In5Se5Br (Pmn21): theory against experiment

Volume: calculated: r2SCAN+rVV10 26.75 Å³/atom; DFT-r2SCAN 27.55 Å³/atom | measured: 26.48 Å³/atom (diffraction)